Benchmark for monoclinic Rb2MoO4

Formation energy. Measurements give -1493.7 kJ/mol, or -2.2116 eV/atom (formation enthalpy). Calculations give -2.25 eV/atom with r²SCANh, -2.13 eV/atom with DFT (PBE), -2.299 eV/atom with r²SCAN+rVV10 and -2.275 eV/atom with r2SCAN meta-GGA.

Density. Measurements give 3.877 g/cm³ (I, monoclinic, X-ray powder diffraction). Calculations give 3.89 g/cm³ with r²SCANh, 3.67 g/cm³ with DFT (PBE), 4.01 g/cm³ with r²SCAN+rVV10, 3.954 g/cm³ with DFT (PBEsol) and 3.88 g/cm³ with r2SCAN meta-GGA.

Volume. Measurements give 20.24 Å³/atom (diffraction). Calculations give 19.58 Å³/atom with r²SCAN+rVV10, 19.85 Å³/atom with DFT (PBEsol), 20.25 Å³/atom with r2SCAN meta-GGA, 21.39 Å³/atom with DFT (PBE), 20.16 Å³/atom with r²SCANh, 21.68 Å³/atom with MACE-MPA-0 (machine-learned potential) and 20.01 Å³/atom with PET-OMAD-S (machine-learned potential).